Computed values

With GW (G0W0 from PBE), we obtain for alpha-alane (AlH3) a theoretical band gap of 4.61 eV. Experiment gives it an optical gap of 3.72 eV (powder, UV-vis diffuse reflectance absorption edge).
Calculations on MgK2F4 (No. 139) with r2SCAN yield a volume of 14.6 Å^3/atom.